(100) Ba$_4$SbBiO surface (No. 107), t$_{film}$ = 13.0 Å
functional: MS1
remark: doubtful: it includes the strain energy of another functional's geometry
surface energy: 0.6 J m-2

Al$_4$HfZr$_2$C$_6$ (No. 166), neutral C vacancy defect ($\mathrm{v_{C}}$) (next to 3 Al and 3 Zr), relative to the pure elements, supercell of 52 atoms
functional: optPBE-vdW
remark: doubtful: it includes the strain energy of another functional's geometry
formation enthalpy: 1.2 eV

davemaoite (monocalcium silicate) (No. 221)
functional: DFT (r2SCAN)
volume: 9 A^3/atom
measured: CaSiO3 (P-1): volume = 12.56 Å³/atom (diffraction)

CsAgC$_2$ (No. 131), Si-on-C substitution ($\mathrm{Si_{C}}$), 1 in every 16 substituted
functional: hybrid DFT (HSE06)
calculated largest energy gap near the Fermi level: 2.445 eV
calculated highest occupied to lowest unoccupied eigenvalue gap: 2.445 eV